Computed values

[M08-SO] Pb₆SSeTe₄ [P1]: calculated largest spacing between adjacent energy levels near the Fermi level = 2.811 eV, calculated highest occupied to lowest unoccupied eigenvalue gap = 2.811 eV
[HSE] cation-ordered rock-salt lithium orthoniobate, molybdenum incorporated on the niobium sublattice, 1 out of 4: calculated largest spacing between adjacent energy levels near the Fermi level = 3.174 eV, calculated highest occupied to lowest unoccupied eigenvalue gap = 1.035 eV, total spin magnetic moment of the cell = 1 μ_B, largest local magnetic moment (spin contribution) = 0.809 μ_B
[HSE] CrPSe₄ [P-1], neutral interstitial lithium, 36 atoms per supercell: calculated largest spacing between adjacent energy levels near the Fermi level = 0.870 eV, calculated highest occupied to lowest unoccupied eigenvalue gap = 0.466 eV, total spin magnetic moment of the cell = 19 μ_B, largest local magnetic moment (spin contribution) = 3.558 μ_B
[HSE06+D3(BJ)] iodine (I) [C2]: calculated largest spacing between adjacent energy levels near the Fermi level = 1.659 eV, calculated highest occupied to lowest unoccupied eigenvalue gap = 1.659 eV [lab value: I (Cmce): band gap = 1.3 eV]
[HSE] Ga₆Al₂P₅As₃ [Pm]: calculated largest spacing between adjacent energy levels near the Fermi level = 1.874 eV, calculated highest occupied to lowest unoccupied eigenvalue gap = 1.874 eV
[GGA-PBEsol] MgTiIrAl [F-43m], thallium incorporated on the aluminum sublattice, 6.25% Tl doping: calculated largest spacing between adjacent energy levels near the Fermi level = 0.855 eV, calculated highest occupied to lowest unoccupied eigenvalue gap = 0.855 eV
[ωB97X] SrCaAgBi [F-43m], neutral bismuth on the strontium site, 32 atoms per supercell (remark: doubtful: the k-mesh, or the interpolation on it, may be too coarse): calculated largest spacing between adjacent energy levels near the Fermi level = 3.526 eV, calculated highest occupied to lowest unoccupied eigenvalue gap = 3.526 eV, total spin magnetic moment of the cell = 3 μ_B, largest local magnetic moment (spin contribution) = 0.162 μ_B
[GGA-PBEsol] RbAuCl4 [C2/c], Cd substituting for Au, 1 in 6: calculated largest spacing between adjacent energy levels near the Fermi level = 1.574 eV, calculated highest occupied to lowest unoccupied eigenvalue gap = 0.226 eV [lab value: undoped RbAuCl4 (layered ABX4 type, monoclinic, C2/c): optical gap = 2.37 eV (powder absorption spectroscopy)]
[HSE] B1 lead selenide: calculated largest spacing between adjacent energy levels near the Fermi level = 0.750 eV, calculated highest occupied to lowest unoccupied eigenvalue gap = 0.750 eV [lab value: band gap = 0.27 eV (powder, diffuse reflectance)]
[GW (G₀W₀@r2SCAN)] tellurium trioxide (TeO₃) [R-3c], tungsten incorporated on the tellurium sublattice, 1 out of 8: calculated largest spacing between adjacent energy levels near the Fermi level = 3.739 eV, calculated highest occupied to lowest unoccupied eigenvalue gap = 3.739 eV [lab value: undoped TeO3 (VF3-type rhombohedral (phase I, beta-TeO3), R-3c): band gap = 3.25 eV (powder)]
[HSE] CsBr3 [R-3m]: calculated largest spacing between adjacent energy levels near the Fermi level = 3.368 eV, calculated highest occupied to lowest unoccupied eigenvalue gap = 3.368 eV
[HSEsol] LiVF₆ [C2/m], neutral interstitial helium, 32 atoms per supercell: calculated largest spacing between adjacent energy levels near the Fermi level = 4.889 eV, calculated highest occupied to lowest unoccupied eigenvalue gap = 4.889 eV
[DD-r2SCANH] CsSiTe3 [Cc], Bi substituting for Te (site 2 of 6), 1 in 24 (remark: doubtful: a hybrid seldom loses a moment, so this one has probably kept a false state from its start): calculated largest spacing between adjacent energy levels near the Fermi level = 1.296 eV, calculated highest occupied to lowest unoccupied eigenvalue gap = 0.000 eV, total spin magnetic moment of the cell = 0.000 μ_B, largest local magnetic moment (spin contribution) = 0.000 μ_B
[HSE] Cs₂Pb₂STe₂ [C2/m], neutral cesium vacancy, 28 atoms per supercell: calculated largest spacing between adjacent energy levels near the Fermi level = 1.315 eV, calculated highest occupied to lowest unoccupied eigenvalue gap = 0.000 eV
[revM11] zinc metasilicate (ZnSiO₃) [Pnma], neutral oxygen vacancy (4-fold site), 40 atoms per supercell: calculated largest spacing between adjacent energy levels near the Fermi level = 8.834 eV, calculated highest occupied to lowest unoccupied eigenvalue gap = 8.834 eV
[HSE] In3GaAs4 [P3m1]: calculated largest spacing between adjacent energy levels near the Fermi level = 0.355 eV, calculated highest occupied to lowest unoccupied eigenvalue gap = 0.355 eV [lab value: In3GaAs4 (alloy, F-43m): band gap = 0.57 eV (13 K, photoluminescence)]
[DD-r2SCANH] CdZn₂SSe₂ [I-4m2], bismuth incorporated on the selenium sublattice, 1 out of 10: calculated largest spacing between adjacent energy levels near the Fermi level = 1.290 eV, calculated highest occupied to lowest unoccupied eigenvalue gap = 1.290 eV, total spin magnetic moment of the cell = 1 μ_B, largest local magnetic moment (spin contribution) = 0.251 μ_B
[HSEsol+SOC] HfSnO₄ [Cmmm], neutral oxygen self-interstitial, 48 atoms per supercell: calculated largest spacing between adjacent energy levels near the Fermi level = 4.216 eV, calculated highest occupied to lowest unoccupied eigenvalue gap = 4.216 eV
[HSE12s] RaCdSbF [P4/nmm]: calculated largest spacing between adjacent energy levels near the Fermi level = 0.749 eV, calculated highest occupied to lowest unoccupied eigenvalue gap = 0.749 eV
[r2SCAN-L] ScAlN₂ [Pmm2], neutral aluminum vacancy (site 1 of 3), 48 atoms per supercell: calculated largest spacing between adjacent energy levels near the Fermi level = 1.186 eV, calculated highest occupied to lowest unoccupied eigenvalue gap = 0.000 eV
[HSE] indium antimonide (InSb) [P3m1], tin incorporated on the antimony sublattice, 1 out of 18: calculated largest spacing between adjacent energy levels near the Fermi level = 0.211 eV, calculated highest occupied to lowest unoccupied eigenvalue gap = 0.000 eV [lab value: undoped InSb (cubic, F-43m): band gap = 0.18 eV (300 K)]
[HSE] MgZn₇S₅Se₃ [Cm], neutral zinc vacancy (site 7 of 7), 32 atoms per supercell (remark: doubtful: the run may have ended in a false, metastable or unconverged electronic or spin state): calculated largest spacing between adjacent energy levels near the Fermi level = 1.925 eV, calculated highest occupied to lowest unoccupied eigenvalue gap = 0.689 eV
[r2SCAN+rVV10] RbTlO [C2/m]: calculated largest spacing between adjacent energy levels near the Fermi level = 1.543 eV, calculated highest occupied to lowest unoccupied eigenvalue gap = 1.543 eV
[HSE] YSc2In3N6 [P4mm], neutral In-on-Y antisite, 48-atom cell: calculated largest spacing between adjacent energy levels near the Fermi level = 1.525 eV, calculated highest occupied to lowest unoccupied eigenvalue gap = 1.525 eV